Simulation summary

## PdAu12In6 [R-3]
HSE results
theoretical bandgap energy: 0.00 eV

## YbBr2 [Pbcn], (110) surface, 10.1 Å film
HSE12s results
remark: doubtful: it includes the strain energy of another functional's geometry
surface energy: 0.18 J/m^2

## Rb4OBr2 [I4/mmm], (100) surface, 5.4 Å film
HSE results
surface energy: 0.13 J/m^2

## Zr3PdCu2Al3 [P31m], neutral Cu-on-Al antisite, 27-atom cell
OFR2 results
near-Fermi-level density of states (DOS, window half-width ≈ 0.4 eV): 0.659 states/eV per atom

## MnFeAl12 [No. 38]
r²SCAN results
near-Fermi-level density of states (DOS, window half-width ≈ 0.4 eV): 0.284 states/eV per atom

## FeSi [Pm-3m]
r²SCAN results
lattice parameter a: 2.727 Å
measured: FeSi (Pm-3m): a = 2.77 Å (film, X-ray diffraction)

## Sc5Sb4Te [No. 87], (001) facet, 11.6 Å thick film
r²SCAN results
work function: 3.88 eV

## Ca2Ni2Ga3 [No. 12]
MACE-MPA-0 (machine-learned potential) results
remark: without LO-TO splitting
top zone-centre optical mode: 222 cm^-1